Simulation summary

[PBEsol] hexagonal CW, -1.2% uniaxial strain parallel to [0001]: density of states within about 0.2 eV of the Fermi level = 0.152 states/eV per atom, mean Fermi velocity = 5.387 10⁵ m/s, Drude plasma energy (mean over directions) = 3.451 eV, Drude plasma energy (in the basal plane) = 3.609 eV, Drude plasma energy (along c) = 3.112 eV, resistivity times mean free path, ρλ (mean over directions) = 23.26 10⁻¹⁶ Ω m²
[PBE] CSi3 (Fmm2): density of states within about 0.2 eV of the Fermi level = 0.259 states/eV per atom, mean Fermi velocity = 6.366 10⁵ m/s
[TPSS] MoNRu (No. 129), same cell size and shape as TaRuN: density of states within about 0.2 eV of the Fermi level = 0.862 states/eV per atom
[LDA] CsCl-type AgMg: density of states within about 0.2 eV of the Fermi level = 0.269 states/eV per atom, mean Fermi velocity = 13.01 10⁵ m/s, Drude plasma energy (mean over directions) = 8.713 eV, resistivity times mean free path, ρλ (mean over directions) = 8.923 10⁻¹⁶ Ω m²
[PBEsol] Mo2PtRh (No. 99): density of states within about 0.2 eV of the Fermi level = 0.639 states/eV per atom, mean Fermi velocity = 4.863 10⁵ m/s, shear modulus (Hill average) = 103.2 GPa, Young's modulus (Hill average) = 276.0 GPa, elastic constant C11 = 521.7 GPa, elastic constant C12 = 106.0 GPa
[AM05] AgZr2 (No. 139): density of states within about 0.2 eV of the Fermi level = 0.619 states/eV per atom, mean Fermi velocity = 4.165 10⁵ m/s
[optB86b-vdW] CoAl (Pm-3m), on the lattice of IrAl: density of states within about 0.2 eV of the Fermi level = 0.607 states/eV per atom, mean Fermi velocity = 2.667 10⁵ m/s, largest spin moment on one atom = 0.071 μB, Drude plasma energy (mean over directions) = 3.636 eV, resistivity times mean free path, ρλ (mean over directions) = 17.61 10⁻¹⁶ Ω m²
[revTPSS] Mo2NbTi (No. 65): density of states within about 0.2 eV of the Fermi level = 1.030 states/eV per atom, mean Fermi velocity = 4.136 10⁵ m/s
[r2SCAN] purple plague (Al2Au), +1.6% equibiaxial strain in (110): density of states within about 0.2 eV of the Fermi level = 0.295 states/eV per atom, mean Fermi velocity = 10.96 10⁵ m/s, Drude plasma energy (mean over directions) = 7.625 eV, resistivity times mean free path, ρλ (mean over directions) = 10.26 10⁻¹⁶ Ω m², energy relative to the unstrained cell = 4.651 meV/atom, mean in-plane stress, positive in tension = 2.697 GPa
[r2SCAN] Nb2TaTi (No. 99), same cell size and shape as TiTaW2: density of states within about 0.2 eV of the Fermi level = 1.399 states/eV per atom, mean Fermi velocity = 4.335 10⁵ m/s
[PBE] LaNi2P2 (No. 139), same cell size and shape as CaNi2P2: density of states within about 0.2 eV of the Fermi level = 0.355 states/eV per atom
[PBEsol] delta-H2Ti, at p = 6 GPa: density of states within about 0.2 eV of the Fermi level = 0.543 states/eV per atom, mean Fermi velocity = 1.992 10⁵ m/s, elastic constant C11 = 143.2 GPa, elastic constant C12 = 190.2 GPa, elastic constant C44 = -18.24 GPa
[LDA] A15 PtTi3: density of states within about 0.2 eV of the Fermi level = 1.193 states/eV per atom
[WC+SOC] LaAuGe (P63mc), +1.5% biaxial strain in the (0001) plane (remark: doubtful): density of states within about 0.2 eV of the Fermi level = 0.171 states/eV per atom
[PBEsol] CdO (Fm-3m), -0.75% biaxial strain in the (111) plane (remark: doubtful): density of states within about 0.2 eV of the Fermi level = 0.043 states/eV per atom
[r2SCAN] A15 IrV3 (remark: doubtful): density of states within about 0.2 eV of the Fermi level = 0.597 states/eV per atom
[PBEsol] C2V (No. 191), same cell size and shape as VB2: density of states within about 0.2 eV of the Fermi level = 0.659 states/eV per atom, mean Fermi velocity = 5.499 10⁵ m/s, largest spin moment on one atom = 0.000 μB, Drude plasma energy (mean over directions) = 8.974 eV, Drude plasma energy (in the basal plane) = 9.036 eV, Drude plasma energy (along c) = 8.848 eV
[r2SCAN] AlB2-type VB2 (P6/mmm), +1.5% uniaxial strain along [11-20]: density of states within about 0.2 eV of the Fermi level = 0.383 states/eV per atom, mean Fermi velocity = 5.077 10⁵ m/s, Drude plasma energy (mean over directions) = 6.141 eV, resistivity times mean free path, ρλ (mean over directions) = 7.236 10⁻¹⁶ Ω m², energy relative to the unstrained cell = 3.536 meV/atom, uniaxial stress, positive in tension = 9.671 GPa
[LDA+SOC] AuInPd2 (No. 164) (remark: doubtful): density of states within about 0.2 eV of the Fermi level = 0.447 states/eV per atom, mean Fermi velocity = 6.296 10⁵ m/s
[PBEsol] CSc2 (No. 164): density of states within about 0.2 eV of the Fermi level = 0.894 states/eV per atom, mean Fermi velocity = 2.161 10⁵ m/s, Drude plasma energy (mean over directions) = 2.760 eV, Drude plasma energy (in the basal plane) = 3.146 eV, Drude plasma energy (along c) = 1.748 eV, resistivity times mean free path, ρλ (mean over directions) = 15.21 10⁻¹⁶ Ω m²
[PBE] TiSe (P-6m2), on the lattice of TiS: density of states within about 0.2 eV of the Fermi level = 0.180 states/eV per atom, mean Fermi velocity = 2.633 10⁵ m/s
[r2SCAN] hexagonal B2Ta: density of states within about 0.2 eV of the Fermi level = 0.310 states/eV per atom, mean Fermi velocity = 9.251 10⁵ m/s
[SCAN] NiW3 (No. 221): density of states within about 0.2 eV of the Fermi level = 0.709 states/eV per atom
[PBE] CNZr2 (No. 123): density of states within about 0.2 eV of the Fermi level = 0.255 states/eV per atom, mean Fermi velocity = 7.958 10⁵ m/s
[LDA] InLi2Pt (No. 216): density of states within about 0.2 eV of the Fermi level = 0.339 states/eV per atom, mean Fermi velocity = 9.136 10⁵ m/s
[revPBE] N2NbV (No. 187): density of states within about 0.2 eV of the Fermi level = 0.318 states/eV per atom, mean Fermi velocity = 3.043 10⁵ m/s
[PBEsol] O2Os (No. 136), +3% equibiaxial strain in (001): density of states within about 0.2 eV of the Fermi level = 0.684 states/eV per atom, Drude plasma energy (mean over directions) = 3.457 eV, Drude plasma energy (in the basal plane) = 3.430 eV, Drude plasma energy (along c) = 3.512 eV, resistivity times mean free path, ρλ (mean over directions) = 12.23 10⁻¹⁶ Ω m², resistivity times mean free path, ρλ (in the basal plane) = 12.92 10⁻¹⁶ Ω m²
[PBEsol] Al2AuCu (No. 156) (remark: doubtful): density of states within about 0.2 eV of the Fermi level = 0.272 states/eV per atom
[RPBE] NbP (No. 63): density of states within about 0.2 eV of the Fermi level = 0.555 states/eV per atom, mean Fermi velocity = 4.176 10⁵ m/s
[PBEsol] LaCo2B2 (I4/mmm): density of states within about 0.2 eV of the Fermi level = 0.428 states/eV per atom, Drude plasma energy (mean over directions) = 3.918 eV, Drude plasma energy (in the basal plane) = 3.603 eV, Drude plasma energy (along c) = 4.483 eV, resistivity times mean free path, ρλ (mean over directions) = 13.63 10⁻¹⁶ Ω m², resistivity times mean free path, ρλ (in the basal plane) = 15.79 10⁻¹⁶ Ω m²
[PBEsol] RuWN (P4/nmm), on the lattice of ZrWN: density of states within about 0.2 eV of the Fermi level = 0.913 states/eV per atom, Drude plasma energy (mean over directions) = 5.719 eV, Drude plasma energy (in the basal plane) = 6.765 eV, Drude plasma energy (along c) = 2.567 eV, resistivity times mean free path, ρλ (mean over directions) = 7.221 10⁻¹⁶ Ω m², resistivity times mean free path, ρλ (in the basal plane) = 5.301 10⁻¹⁶ Ω m²
[r2SCAN] fluorite-type NiSi2, -2.25% uniaxial strain parallel to [001]: density of states within about 0.2 eV of the Fermi level = 0.270 states/eV per atom, mean Fermi velocity = 6.570 10⁵ m/s, Drude plasma energy (mean over directions) = 5.361 eV, Drude plasma energy (in the basal plane) = 5.483 eV, Drude plasma energy (along c) = 5.107 eV, resistivity times mean free path, ρλ (mean over directions) = 13.84 10⁻¹⁶ Ω m² [experiment: unstrained NiSi2 (Fm-3m): plasma energy = 4.6 eV (Drude fit to optical constants); unstrained NiSi2 (Fm-3m): plasma energy = 4.6 eV]